Computed values

Formula, Space group, System, Method, Remark, Highest-frequency Γ mode without LO–TO splitting [cm^-1], experiment
monoclinic PtTeI2, "P21/m, monoclinic", -, rVV10, without LO-TO splitting, 179, -
tetragonal NiPt2Fe, "P4/mmm, tetragonal", -1.5% strain applied along the [001] axis, r2SCAN, without LO-TO splitting, 235, -
Ca2RhPt3, R-3m, -, r2SCAN, without LO-TO splitting, 238, -
monoclinic Au2Pt, "C2/m, monoclinic", -2.4% strain applied along the [100] axis, PBEsol, without LO-TO splitting, 172, -
orthorhombic PbCdGeO4, "Pmc21, orthorhombic", under biaxial strain of +1.6% in the (100) plane, r2SCAN, without LO-TO splitting, 529, -
orthorhombic BiGaO4, "Cmmm, orthorhombic", -, r2SCAN, without LO-TO splitting, 704, -
trigonal TiSc2SrO6, "P-3m1, trigonal", -, PET-OMAD-S (machine-learned potential), without LO-TO splitting, 796, -
CaLaNi2Si4, Amm2, +2% biaxial strain in the (100) plane, SevenNet-l3i5 (machine-learned potential), without LO-TO splitting, 386, -
tetragonal TiCu2Ag2Te4, "I-42m, tetragonal", "+1.5% (001) biaxial strain, out-of-plane dimension fixed", r2SCAN, without LO-TO splitting, 268, -
WRu2Zn, Fm-3m, at 5 GPa, PBEsol, without LO-TO splitting, 254, -
orthorhombic GaHf2P, "Cmcm, orthorhombic", -, PBEsol, without LO-TO splitting, 412, -
KNaCdS2, P2/c, -, PBEsol, without LO-TO splitting, 325, -
cubic SnTi3, "Pm-3m, cubic", +1% axial strain along [111] at fixed cross-section, HSEsol, without LO-TO splitting, 265, -
TiPdSi2, Pmn21, -, PET-OMat-S (machine-learned potential), without LO-TO splitting, 372, -
rhombohedral AlZnSbTe, "R3m, rhombohedral", +2% strain applied along the [1-100] axis, PBEsol, without LO-TO splitting, 315, -
GaAl3Sb3As, Pmm2, +0.75% biaxial strain in the (100) plane, r2SCAN, without LO-TO splitting, 343, -
CuV2O6, P-1, +1% uniaxial strain along [001], r2SCAN, without LO-TO splitting, 962, -
orthorhombic NiO2F, "C2221, orthorhombic", -, HSE06, without LO-TO splitting, 1180, -
tetragonal Mn2TbB2, "I4/mmm, tetragonal", -, MACE-MPA-0 (machine-learned potential), not the ground state; without LO-TO splitting, 460, -
monoclinic TlLa2NaTe4, "P2/m, monoclinic", -, vdW-DF3-opt2, without LO-TO splitting, 147, -
orthorhombic Au2AgPSe4, "I222, orthorhombic", pressurized to 1.5 GPa, r2SCAN, without LO-TO splitting, 420, -
tetragonal AgLaTe, "P4/nmm, tetragonal", -, PBEsol, without LO-TO splitting, 147, -
monoclinic HfZn2O4, "C2/m, monoclinic", "+1% (010) biaxial strain, out-of-plane dimension fixed", r2SCAN, without LO-TO splitting, 719, -
hexagonal BaSrNI, "P63mc, hexagonal", -, PBEsol, without LO-TO splitting, 402, -
cubic ZnBa2Ge, "Fm-3m, cubic", using the Ba2ZnSn cell parameters, r2SCAN, without LO-TO splitting, 85, -
Ba2PCl, R-3m, -, PBEsol, without LO-TO splitting, 222, -
monoclinic Cs4SiGeS6, "Cm, monoclinic", pressurized to 2 GPa, HSE06, without LO-TO splitting, 599, -
rhombohedral Zn4HgSSe4, "R3m, rhombohedral", under biaxial strain of +1% in the (10-10) plane, HSE06, without LO-TO splitting, 309, -
Rb2K2SeS, Pmn21, -1% biaxial strain in the (010) plane, PBEsol, without LO-TO splitting, 189, -
tetragonal MnLiCsTe2, "I-4m2, tetragonal", "+1.6% (001) biaxial strain, out-of-plane dimension fixed", HSE06, not the ground state; without LO-TO splitting, 293, -
trigonal lithium iodide, "P-3m1, trigonal", -1% strain applied along the [1-100] axis, r2SCAN+D3(BJ), without LO-TO splitting, 300, "LiI (Fm-3m): highest zone-centre phonon = 144 cm⁻¹ (film, far-infrared transmission)"
Cd5ZnS4Te2, P3m1, -, r2SCAN, without LO-TO splitting, 317, -